DFT results

DFT-LDA predicts that the point defect B<sub>C</sub> in Mo<sub>2</sub>GaC MAX phase [P6<sub>3</sub>/mmc, no. 194] (-0.75% biaxial strain in the (0001) plane (indexed on the ordered cell), 25% B doping) has a density of states within about 0.4 eV of the Fermi energy of 0.563 states/eV per atom.

DFT-LDA predicts that the point defect Bi<sub>Te</sub> in 1T-TiTe<sub>2</sub> (doped with 25% bismuth and biaxially strained by -1.6% in the (0001) plane) has a density of states within about 0.4 eV of the Fermi energy of 0.573 states/eV per atom.

PBE+D3(BJ) predicts that a sheet of Sb2Te3 [R-3m] (1 layer) has an ionization energy of 4.89 eV.

PBE+D3(BJ) predicts that Fe substituting for Mo in WMoS3Se [P3m1] (1 in 4) has a substitution energy of 2.85 eV.

DFT-LDA predicts that the point defect As<sub>Ge</sub> (site 4 of 4) in SiGe [P1, no. 1] (1 out of 16) (remark: doubtful: it includes the strain energy of another functional's geometry) has a substitution energy of 0.49 eV.

In experiments on bulk ZnO (hexagonal), the band gap is 3.2 eV (300 K, direct). HSE06@PBE predicts that the (100) surface of ZnO [P42/mnm] (11.0 Å film) has a calculated band gap of 2.76 eV.

DFT-LDA gives the point defect O<sub>N</sub> (next to 3 Ge) in Ge<sub>3</sub>Si<sub>3</sub>N<sub>8</sub> [P-6, no. 174] (6.25% O doping) (remark: doubtful) a total magnetic moment per cell of 0.000 μB and a highest spin magnetic moment among all atomic sites of 0.000 μB.

revPBE+D3 predicts that a (100)-oriented surface of In<sub>2</sub>GaAsSb<sub>2</sub> [Imm2, no. 44] (8.9 Å thick) has an EA of 3.54 eV.

Experiment gives AgSc (Pm-3m) a formation enthalpy of -52.5 kJ/mol. WC gives B2 AgSc [Pm-3m, no. 221] (remark: doubtful: it includes the strain energy of another functional's geometry) a ΔH<sub>f</sub> of -0.33 eV/atom.

PET-OMat-S (machine-learned potential) predicts that scandium niobium ruthenium silicide (ScNbRu<sub>2</sub>Si<sub>2</sub>) [Pmn2<sub>1</sub>, no. 31] has a Voigt–Reuss–Hill shear modulus of 75.98 GPa, a VRH Young's modulus of 200.7 GPa, a maximum phonon frequency at Γ (simulation cell) of 405.8 cm⁻¹, a ν (Hill average) of 0.320, an isotropic aggregate V<sub>P</sub> of 6.379 km/s and an isotropic aggregate V<sub>S</sub> of 3.279 km/s.

Measurements on HfO2 (phase not stated) find an electron affinity of 2.5 eV. GGA-PBEsol predicts that a (100)-oriented surface of t-HfO<sub>2</sub> (5.3 Å thick) has an EA of 2.10 eV.

GGA-PBE gives a (110)-oriented surface of Mg<sub>2</sub>PdZn intermetallic [P4/mmm, no. 123] (4.5 Å thick) (remark: doubtful: it includes the strain energy of another functional's geometry) a surface energy σ of 0.88 J/m².